First-principles data

| Compound | Symmetry | System | Method | Remark | Result | observed |
|---|---|---|---|---|---|---|
| Rb3KO2 | P-4m2 | - | TASK | - | computed smallest direct gap 4.052 eV | - |
| tetragonal CdAgNaSiO4 | I-4 | - | evGW0@PBEsol | - | computed smallest direct gap 3.200 eV | - |
| orthorhombic ordered K0.5Na0.5Mg0.25Zn0.75P | Fmm2 | uniaxial ε_[100] = +3%, ε⊥ = 0 | HSE06 | - | computed smallest direct gap 1.508 eV; energy relative to the unstrained cell 5.224 meV/atom; uniaxial stress, positive in tension 2.434 GPa | - |
| tetragonal ZnCu2I4 | I-42m | +2% axial strain in the [100] direction | DD-RSH-CAM | - | computed smallest direct gap 4.173 eV | ZnCu2I4 (I-42m): band gap 3.1 eV (film, optical absorption) |
| orthorhombic AlB2P2As | Imm2 | +1% (100) biaxial strain | PBEsol | doubtful: the gap is so narrow that the bands may be crossed or inverted | computed smallest direct gap 0.101 eV | - |
| IO2F | Cc | +3% biaxial strain in the (010) plane | r2SCAN+D3(BJ) | doubtful: it relaxed to a cell whose proportions differ from the given one's by over 8% | computed smallest direct gap 3.425 eV | - |
| trigonal InBaGeH | P3m1 | - | mTASK | - | computed smallest direct gap 0.832 eV | - |
| Ca2Y2AgAuTe6 | Amm2 | -2% biaxial strain in the (001) plane | LDA | - | computed smallest direct gap 0.539 eV | - |
| tetragonal Ga2AgLiTe4 | I-4 | uniaxial ε_[110] = +3.6%, ε⊥ = 0 | HSE06 | - | computed smallest direct gap 1.775 eV; energy relative to the unstrained cell 6.888 meV/atom; uniaxial stress, positive in tension 1.952 GPa | - |
| GaN | P42/mnm | - | DD-r2SCANH | - | computed smallest direct gap 3.555 eV | GaN (wurtzite, P63mc): band gap 3.39 eV (298 K) |
| monoclinic aluminium niobate (AlNbO4) | P2/c | -2% (100) biaxial strain | SCAN0 | - | computed smallest direct gap 6.017 eV | - |
| orthorhombic ordered Sr0.5Ca0.5TiO3 | Pmc21 | - | HSE06 | - | computed smallest direct gap 3.949 eV | - |
| orthorhombic AgInSrSe3 | Cmcm | - | HSE12+SOC | - | computed smallest direct gap 1.082 eV | - |
| tetragonal BeBa2N2 | I4/mmm | -0.75% axial strain in the [100] direction | GW (G0W0 from PBE) | - | computed smallest direct gap 1.662 eV | - |
| tetragonal Be2Cd2MgTe5 | I-4m2 | +2.25% [001]/[110] shear strain | HSE06 | - | computed smallest direct gap 2.442 eV | - |
| tetragonal CdKAs | P4/nmm | - | LDA | - | computed smallest direct gap 0.165 eV | - |
| hexagonal Al2CuAgO4 | P-6m2 | - | r2SCAN | - | computed smallest direct gap 2.311 eV | - |
| rhombohedral ordered Mg0.5Cd0.5O | R-3m | +2% (0001) biaxial strain | PBEsol | - | computed smallest direct gap 1.752 eV | - |
| ScGaN2 | P-3m1 | - | LDA | - | computed smallest direct gap 0.904 eV | - |
| La6MoSe12 | R-3 | - | HSE06 | - | computed smallest direct gap 0.704 eV | - |
| monoclinic tungstic oxide | P21/c | - | PBEsol | doubtful: this method may have relaxed the cell to another structure than the given one | computed smallest direct gap 1.455 eV | smallest direct gap 3.5 eV (direct optical gap, photoelectrochemical) |
| rhombohedral ordered In0.5Ga0.5YN2 | R3m | - | HSE06 | - | computed smallest direct gap 1.723 eV | - |
| tetragonal ordered Sn0.25Si0.25Ge0.5 | P-4m2 | at a pressure of 2 GPa | WC | doubtful: the gap is so narrow that the bands may be crossed or inverted | computed smallest direct gap 0.115 eV | - |
| rhombohedral barium bismuthate | - | +2.25% (11-20) biaxial strain | HSE06 | doubtful: the cells may differ in a second way, such as a distortion that only some of them made, so their differences needn't come from the stated change | computed smallest direct gap 2.025 eV; energy relative to the unstrained cell 5.926 meV/atom | - |